Calculated properties

compound; symmetry; case; experimental value; method; remark; ionization potential (IP) [eV]
(100) NbBiTe₄ surface; Pmn2₁, no. 31; 5.7 Å thick layer; -; PBEsol; -; 4.89
Ti2Pt2GeSi; R3m; (11-20) surface, 8.3 Å film; -; PBEsol; -; 4.28
In3Al2P2As3; Cm; (010) surface, 6.2 Å film; -; HSE06@PBE; -; 5.69
(010) Zn₂Cd₂Se₃Te surface; Cm, no. 8; 6.3 Å thick layer; -; PBE0@PBE; -; 6.54
(110) InSc₃N₄ surface; P4/mmm, no. 123; 9.1 Å thick layer; -; HSE06+D3(BJ)-ATM; -; 4.41
GeSb₂Se₄; R3m, no. 160; 2D sheet, 1L; -; r²SCAN; doubtful; 4.95
(10-10) wurtzite CdS surface; -; 10.9 Å thick layer; CdS (P63mc): ionisation energy 7.21 eV; HSE06@PBE; -; 6.62
SnSb2Te4; -; Bi substituting for Sb in a sheet, 1 in 8; -; r²SCAN; -; 5.02
2H epsilon-GaSe; -; 2D sheet, 4 ML; GaSe (P-6m2): ionisation energy 5.4 eV (ultraviolet photoemission in ultrahigh vacuum); PBEsol+D3(BJ); -; 5.00
MoWTe₄; C2/m, no. 12; 2D sheet, 1L; -; rev-vdW-DF2; -; 5.00
CdI2-type MgI2; P-3m1; sheet, 3 layers; -; PBE+D3(BJ); -; 6.32
(0001) Ni₂O₃ surface; R-3c, no. 167; 8.8 Å thick layer; -; PBE; -; 5.23
Bi4SSe5; C2/m; sheet, 2 layers; -; LDA; -; 5.83
BaZn2As2; -; (101) film, about 8 Å thick (on the ordered crystal's own axes), with P for the outermost As; -; PBE; -; 4.44
3R-MoS2; R3m; sheet, 3 layers; MoS2 (2H monolayer, P63/mmc): ionisation energy 6.02 eV (monolayer, UPS); LDA; doubtful; 5.26
MoSeTe; P63mc; sheet, 3 layers; -; HSEsol; doubtful; 5.92